{"compound": "SnNiPa", "space_group": "F-43m", "method": "r²SCAN", "volume [Å³ per atom]": 22}
{"compound": "Ga2GeO5", "space_group": "Imm2", "method": "r²SCAN", "volume [Å³ per atom]": 11}
{"compound": "VBe2N3", "space_group": "Cc", "method": "r²SCAN", "volume [Å³ per atom]": 9}
{"compound": "WScOF5", "space_group": "I4/m", "method": "r²SCAN+U", "volume [Å³ per atom]": 16}
{"compound": "CaFeC", "space_group": "P42/nnm", "method": "r²SCAN", "volume [Å³ per atom]": 16}
{"compound": "Fe8Co3Cu", "space_group": "P4/mmm", "method": "r²SCAN", "volume [Å³ per atom]": 11}
{"compound": "thortveitite-type Mg2As2O7", "space_group": "C2/m", "expt.": "volume = 11.77 Å³/atom (diffraction)", "method": "HSE06", "volume [Å³ per atom]": 12}
{"compound": "Sc2Si4O11", "space_group": "C2", "method": "r²SCAN", "volume [Å³ per atom]": 11}